{"formula": "zircon-type O4ScV", "case": "+1.5% biaxial strain parallel to (110)", "xc": "HSE06", "calculated band-gap energy [eV]": 4.17, "expt.": "unstrained O4ScV (I41/amd): optical gap 3.49 eV (77 K, lowest band of the luminescence excitation spectrum)"}
{"formula": "Ba2MgMnO6", "sg": "Fm-3m", "xc": "HSE06", "calculated band-gap energy [eV]": 0.00}
{"formula": "Mo4Ti5", "sg": "P-3m1", "xc": "HISS", "calculated band-gap energy [eV]": 0.00}
{"formula": "AuRhSe2", "sg": "P63/mmc", "case": "+6.75% shear, axes [0001] and [11-20]", "xc": "WC", "remark": "doubtful: the gap is so narrow that the bands may be crossed or inverted", "calculated band-gap energy [eV]": 0.13}